Sc3NiCu2 in Cmmm, #65, (001) biaxial strain, ε = +1.5% / PET-OMat-S (machine-learned potential) / volume: 17 Å³/atom
SiC in Cmmm, #65, (001) biaxial strain, ε = +1.6% / rev-vdW-DF2 / volume: 15 Å³/atom; vs measured: unstrained SiC (R3m): volume = 10.36 Å³/atom (diffraction)
Fr2WOCl5 in I4mm, at 2 GPa / hybrid DFT (HSE06) / volume: 28 Å³/atom
CsRbLi4Cl6 in C2/m, #12 / DFT (r2SCAN) / volume: 24 Å³/atom